Calculated properties

According to DFT-r2SCAN, Si$_{3}$GeS$_{6}$Se$_{2}$ (P1, No. 1) has a theoretical E$_{g}$ of 2.32 eV.
According to DFT-HSE06, CsInBr3 (Imm2) has a theoretical E$_{g}$ of 3.62 eV.
At the PBEsol0 level, MgInAlO$_{4}$ (R3m, No. 160) shows a theoretical E$_{g}$ of 4.95 eV.
At the DFT-r2SCAN level, Au$_{2}$TiF$_{6}$ (P-31m, No. 162) (constrained to the Ag$_{2}$TiF$_{6}$ lattice) shows a theoretical E$_{g}$ of 0.95 eV.
At the HSE06+D3(BJ) level, Ti$_{3}$Se$_{2}$S$_{4}$ (C2/m, No. 12) (pressure: 4 GPa) shows a theoretical E$_{g}$ of 0.00 eV.
According to B1WC, Cd$_{2}$Hg$_{3}$Zn$_{3}$Te$_{8}$ (P3m1, No. 156) has a theoretical E$_{g}$ of 0.76 eV.
At the MS-PBEl level, BaSrSi$_{4}$ (F-43m, No. 216) shows a theoretical E$_{g}$ of 0.41 eV.
According to DFT-HSE06, MgHgZn$_{2}$Te$_{4}$ (P3m1, No. 156) has a theoretical E$_{g}$ of 1.31 eV.
According to HSE03, MgInAlS4 (I-4) has a theoretical E$_{g}$ of 3.35 eV.
At the GW (G0W0 from r²SCAN) level, Zn$_{2}$SSe (I-42d, No. 122) shows a theoretical E$_{g}$ of 3.07 eV.
At the vdW-DF2 level, caesium lithium sulphate (CsLiSO$_{4}$) (F-43m, No. 216) shows a theoretical E$_{g}$ of 4.74 eV.
At the DFT (LDA) level, KRbH$_{2}$F$_{4}$ (I422, No. 97) (pressure: 4 GPa) shows a theoretical E$_{g}$ of 7.30 eV.
According to HSEsol, Be$_{2}$Cd$_{3}$STe$_{4}$ (Imm2, No. 44) (pressure: 8 GPa) has a theoretical E$_{g}$ of 1.93 eV.
According to DFT-HSE06, K$_{2}$ThPbSeS$_{3}$ (Pm, No. 6) has a theoretical E$_{g}$ of 2.52 eV.
According to PBE0-1/3, SrRh$_{2}$P$_{2}$ (P3$_{2}$21, No. 154) has a theoretical E$_{g}$ of 1.27 eV.
At the DFT-HSE06 level, TiWCu (I4mm, No. 107) (constrained to the TiWAl lattice) shows a theoretical E$_{g}$ of 0.00 eV.
According to HISS, Fe3Co4Ge2 (P-3m1) has a theoretical E$_{g}$ of 0.00 eV.
At the optB86b-vdW level, C11b Cr$_{2}$Al shows a theoretical E$_{g}$ of 0.00 eV.
According to DFT-HSE06, calcium pyrotantalate (Ca$_{2}$Ta$_{2}$O$_{7}$) (C2/m, No. 12) has a theoretical E$_{g}$ of 6.28 eV.
At the optB86b-vdW level, Sr$_{2}$In$_{2}$O$_{2}$Te$_{3}$ (C2/m, No. 12) shows a theoretical E$_{g}$ of 0.55 eV.
At the PBEsol+DMFT level, Hf$_{2}$Co$_{4}$AgAu (I4/mmm, No. 139) shows a theoretical E$_{g}$ of 0.00 eV.
At the HSE06+D3(BJ) level, NbZrS$_{3}$Te (P3m1, No. 156) shows a theoretical E$_{g}$ of 0.00 eV.
According to DFT-r2SCAN, In$_{3}$N$_{2}$P (P3m1, No. 156) (+3% [11-20] uniaxial strain) has a theoretical E$_{g}$ of 0.00 eV.
At the DFT-HSE06 level, Sc$_{2}$CdO$_{4}$ (R3m, No. 160) (constrained to the Sc$_{2}$ZnO$_{4}$ lattice) shows a theoretical E$_{g}$ of 3.99 eV.
Experiment gives ZnS (zincblende, F-43m) a band gap of 3.68 eV (300 K). According to vdW-DF3-opt2, ZnS (P42/mnm) has a theoretical E$_{g}$ of 2.08 eV.
At the rVV10 level, SnReS3Se (P3m1) shows a theoretical E$_{g}$ of 0.00 eV.
When Ca3GeO (Imma) is measured, the optical gap is 0.8 eV (from a Tauc plot for a direct gap, at room temperature, by diffuse reflectance, on a pressed powder). At the SCAN0 level, cubic antiperovskite Ca3GeO (Pm-3m) shows a theoretical E$_{g}$ of 1.20 eV.
At the DFT-HSE06 level, Rb2TiBr2Cl4 (I4/mmm) shows a theoretical E$_{g}$ of 3.01 eV.
According to N12-SX, CaPt$_{4}$Ag (F-43m, No. 216) has a theoretical E$_{g}$ of 0.00 eV.
At the DFT (LDA) level, Cd$_{2}$In$_{2}$O$_{5}$ (R3m, No. 160) (constrained to the Zn$_{2}$In$_{2}$O$_{5}$ lattice) shows a theoretical E$_{g}$ of 0.35 eV.
At the DFT-HSE06 level, La$_{3}$LuAg$_{4}$O$_{4}$ (I4mm, No. 107) shows a theoretical E$_{g}$ of 0.00 eV.
Experimentally, Bi2GeO5 (orthorhombic, Cmc21) has an optical gap of 3.35 eV (powder, nanostructure, from absorption edge near 370 nm, nanosheet microflowers, UV-vis diffuse reflectance). At the DFT-HSE06 level, Bi$_{2}$GeO$_{5}$ (Cmc2$_{1}$, No. 36) shows a theoretical E$_{g}$ of 3.76 eV.